Simulation summary

[DFT-r2SCAN] LaHfGa2 (Cmmm): atomic volume = 22.1 Å³ per atom
[MACE-MPA-0 (machine-learned potential)] Ti3RuPd4 (P4/mmm): G_VRH = 49.72 GPa, Young's modulus (Voigt–Reuss–Hill average) = 135.0 GPa, elastic stiffness constant C11 = 191.8 GPa, elastic stiffness constant C12 = 146.4 GPa, elastic stiffness constant C13 = 131.4 GPa, elastic stiffness constant C33 = 224.8 GPa
[DFT-HSE06] Cu1 Mn1 (P4/mmm, #123): atomic volume = 14.1 Å³ per atom
[DFT-PBEsol] In1 Lu1 O1 Se2 (P4/nmm, #129): atomic volume = 20.2 Å³ per atom
[TASK] Al4 N3 P1 (Pm, #6): electron band mass = 0.29 m_e
[DFT-r2SCAN] bismuth orthoniobate (C2, #5), lattice fixed to that of BiVO4: calculated lowest direct band-gap energy E_dir = 3.868 eV [experimental value: BiNbO4 (P-1): optical gap = 3.36 eV (at an unstated temperature, by diffuse reflectance, on a polycrystal)]
[DFT-HSE06] wurtzite ZnS (P63mc), +2% biaxial strain in the (10-10) plane: calculated lowest direct band-gap energy E_dir = 3.195 eV [experimental value: unstrained ZnS (2H, P63mc): band gap = 3.91 eV (2 K, gap at Gamma)]
[DFT-PBEsol] Nb1 Ni8 V3 (Immm, #71), (001) biaxial strain, ε = +0.5%: lowest optical phonon frequency at Γ (imaginary shown as negative) = -75.44 cm^-1
[DFT-PBEsol] Ba2MgO3 (P-3m1): lowest optical phonon frequency at Γ (imaginary shown as negative) = 39.38 cm^-1, mean high-frequency relative permittivity = 4.431, direction-averaged n(0) = 2.105, birefringence (n_e − n_o) = -0.003
[PET-OMAD-S (machine-learned potential)] Hf1 Ru2 Sb2 Zr1 (P-4m2, #115): formation energy from the elements = -0.56 eV per atom
[DFT-r2SCAN] C3 Ti1 V1 W1 (P3m1, #156), (10-10) biaxial strain, ε = -1%: D(E) averaged from about 0.2 eV below to about 0.2 eV above E_F = 0.452 states/eV per atom, energy difference ΔE with respect to the unstrained lattice = 4.212 meV per atom, mean in-plane stress σ_∥ (positive = tensile) = -6.922 GPa
[rev-vdW-DF2] Au2 In1 Sb1 (Pm, #6), +1.5% strain applied along the [010] axis: D(E) averaged from about 0.2 eV below to about 0.2 eV above E_F = 0.414 states/eV per atom, average electron speed at the Fermi level = 8.711 10⁵ m/s, energy difference ΔE with respect to the unstrained lattice = 0.782 meV per atom, stress along the uniaxial loading direction (positive for tension) = 0.531 GPa
[RPA@r2SCAN] iron monosulfide (P63/mmc, #194) (remark: doubtful: it includes the strain energy of another functional's geometry): formation energy from the elements = -0.29 eV per atom [experimental value: FeS (troilite, α, P-62c): formation enthalpy = -24 kcal/mol]
[PET-OMAD-S (machine-learned potential)] Li3ClI2 (Imm2): atomic volume = 27.3 Å³ per atom
[PET-OMat-S (machine-learned potential)] Ge1 Si7 (P-4m2, #115), (001) biaxial strain, ε = +4.5%: energy difference ΔE with respect to the unstrained lattice = 37.67 meV per atom, mean in-plane stress σ_∥ (positive = tensile) = 5.956 GPa
[DFT-HSE06] GePb3C3Sn (R3m): formation energy from the elements = 1.16 eV per atom
[LDA (VWN)] cuprite dicopper oxide, +2.25% strain applied along the [111] axis: calculated lowest direct band-gap energy E_dir = 0.533 eV [experimental value: unstrained Cu2O (Pn-3m): band gap = 2.17 eV (300 K, direct)]
[SevenNet-0 (machine-learned potential)] NaSc2BiO6 (R3), at 16 GPa: lowest optical phonon frequency at Γ (imaginary shown as negative) = 152.1 cm^-1
[DFT-PBEsol] Au5 Ir2 (C2/m, #12) (remark: without LO-TO splitting): highest phonon wavenumber at q = 0 (without LO–TO splitting) = 167 cm^-1
[HSE06+D3] Br2 Ga1 I1 (P-1, #2): atomic volume = 38.7 Å³ per atom
[DFT-HSE06] Ti5Mo (Cmmm): D(E) averaged from about 0.2 eV below to about 0.2 eV above E_F = 0.687 states/eV per atom
[HISS] Hg1 Mg2 S4 Zn1 (P3m1, #156), at a pressure of 1 GPa: calculated lowest direct band-gap energy E_dir = 2.654 eV
[DFT-PBEsol] InS (Pnnm): lowest optical phonon frequency at Γ (imaginary shown as negative) = 40.44 cm^-1, mean high-frequency relative permittivity = 10.55, direction-averaged n(0) = 3.248
[rVV10+SOC] Mo1 S6 V2 (R-3, #148), lattice fixed to that of MoSn2S6: D(E) averaged from about 0.2 eV below to about 0.2 eV above E_F = 0.701 states/eV per atom, maximum local spin moment = 1.745 μ_B, maximum absolute m_orb over all atomic sites = 0.061 μ_B